Simulation summary

[PET-MAD-S 1.6 (machine-learned potential)] As1 Cl1 Mg1 Zn1 in #156 (remark: doubtful: it includes the strain energy of another functional's geometry): formation energy = -0.90 eV per atom
[HSE06@PBE] zinc-blende CdS in F-43m, (110) surface, 8.2 Å film: calculated smallest direct gap = 2.538 eV [observed: bulk CdS (zincblende, F-43m): band gap = 2.4 eV (300 K, direct)]
[HSE06@PBE] Al4 Mg1 O8 Zn1 in #216, V_O× defect (next to 3 Al and 1 Mg), 28 atoms per supercell: calculated widest gap near the Fermi level = 3.445 eV, calculated gap between filled and empty levels = 3.445 eV
[SevenNet-l3i5 (machine-learned potential)] Fe3C2 in I4/mmm, (110) surface, 6.0 Å film: surface energy = 0.93 J/m²
[GGA-PBEsol] body-centered cubic Ta, C_i× defect, 32 atoms per supercell, pure elements as reference: formation energy = -0.93 eV
[GGA-PBE] Al1 Ga1 In2 O6 in #146, Li_i× defect, 40 atoms per supercell, pure elements as reference: formation energy = 0.01 eV
[PET-MAD-S 1.6 (machine-learned potential)] Al2PAs in P3m1, (11-20) surface, 4.0 Å film: surface energy = 0.69 J/m²
[MACE-MPA-0 (machine-learned potential)] La1 Sb1 Te1(100) surface in #129, d_slab = 4.4 Å: surface energy = 0.48 J/m²
[r2SCAN+rVV10] In5P2As3 in Imm2, neutral In interstitial, 30-atom cell, from the pure elements (remark: doubtful: it includes the strain energy of another functional's geometry): formation energy = 2.67 eV
[DFT-LDA] ZrTiAl2Sb2 in F222: density of states within about 0.4 eV of the Fermi level = 0.478 states/eV per atom
[GGA-PBE] Hg2 Mg1(110) surface in #139, d_slab = 11.1 Å: work function = 4.00 eV
[SevenNet-l3i5 (machine-learned potential)] Ag2 Al1 As2 Ga1 I2(100) surface in #5, d_slab = 9.2 Å: surface energy = 0.34 J/m²
[SevenNet-l3i5 (machine-learned potential)] In2 N3 Y1(001) surface in #71, d_slab = 19.9 Å: surface energy = 1.57 J/m²
[GGA-PBE] WSSe, sheet, under -1% of biaxial strain in its plane (remark: doubtful): ionization potential = 5.01 eV
[DFT-LDA] Se4 Ta1 W1 in #187: density of states within about 0.4 eV of the Fermi level = 0.366 states/eV per atom
[HSE] C in #166, two-dimensional crystal, 1L (remark: doubtful): work function = 4.30 eV [observed: C (graphene monolayer, P63/mmc): work function = 4.65 eV (monolayer, ultraviolet photoemission spectroscopy)]